First-principles data

ordered GaSe0.5S0.5 (space group P21/m, monoclinic)
functional: HSE06@PBE
calculated band gap Eg: 1.64 eV

CdSn2O5 (space group Cmcm), on the lattice of ZnSn2O5
functional: PBE0@PBE
calculated band gap Eg: 2.90 eV

Ge2 O6 Sn1 Ti1 (space group P4/mmm, tetragonal)
functional: MS2
remark: doubtful
harmonic mean of the directional hole effective masses: 1.431 m₀

Mg2 Sb2 Yb1 (space group P-3m1, trigonal), (0001) plane strained biaxially by +0.75%
functional: GGA-PBEsol
remark: without LO-TO splitting
highest Γ-point phonon frequency: 237 cm^-1

PtAgCuAl (space group Pmmm), +1.6% uniaxial strain along [010]
functional: r²SCAN
volume: 14.4 A^3/atom

L12 ScIn3, (001) plane strained biaxially by -2%
functional: GGA-PBEsol
volume: 21.5 A^3/atom
observed: unstrained ScIn3 (Pm-3m): volume 22.18 Å³/atom (diffraction)

Cd1 O8 W2 Zn1 (space group P2, monoclinic), +1.6% strain along the [001] axis, no transverse cell relaxation
functional: GGA-PBE
remark: doubtful
harmonic mean of the directional hole effective masses: 1.886 m₀

Mn1 Ni1 Pd1 Pt1 (space group Pmmm, orthorhombic)
functional: MACE-MPA-0 (machine-learned potential)
min. optical phonon freq. at Γ (imag. as negative): 116.1 cm^-1

Mg2ZnHgSTe3 (space group Pmm2), +0.5% biaxial strain in the (001) plane
functional: r²SCAN
electron effective mass: 0.15 m₀

ordered GaTe0.5S0.5 (space group R-3m, rhombohedral)
functional: DFT-LDA
elastic tensor component C13: 51.58 GPa
elastic tensor component C33: 89.16 GPa
elastic tensor component C44: 26.96 GPa
VRH Poisson's ratio: 0.336
polycrystalline longitudinal sound velocity: 4.098 km/s
aggregate shear-wave velocity VS: 2.036 km/s

In1 N4 Sc2 Y1 (space group R3m, rhombohedral)
functional: MACE-MPA-0+D3(BJ) (machine-learned potential)
elastic tensor component C44: 116.4 GPa
VRH Poisson's ratio: 0.226
polycrystalline longitudinal sound velocity: 7.704 km/s
aggregate shear-wave velocity VS: 4.585 km/s
Debye temperature derived from elastic moduli: 653.5 K

ZrTiO4 (space group Pc), +0.75% uniaxial strain along [100]
functional: GGA-PBEsol
strain energy: 0.410 meV per atom
uniaxial stress σ (positive in tension): 1.854 GPa

Mo1 S6 Se2 W3 (space group Imm2, orthorhombic), +2% biaxial strain in (010), no Poisson relaxation
functional: GFN1-xTB (tight binding)
calculated minimum direct band gap: 0.914 eV

Au1 Ni7 (space group P4/mmm, tetragonal), -4.5% biaxial strain in (001), no Poisson relaxation
functional: GGA-PBE
average nearest-neighbor distance ⟨dNN⟩: 2.409 angstrom
min. Ni–1NN distance: 2.362 angstrom
longest Ni bond length in the first coordination shell: 2.564 angstrom

Ta1 Te4 W1 (space group P-6m2, hexagonal)
functional: r2SCAN+rVV10
density of states within about 0.2 eV of the Fermi energy: 0.481 states/eV per atom

Co3 Fe4 Pt1 (space group P4/mmm, tetragonal), (100) plane strained biaxially by +2%
functional: GGA-PBE
volume: 12.3 A^3/atom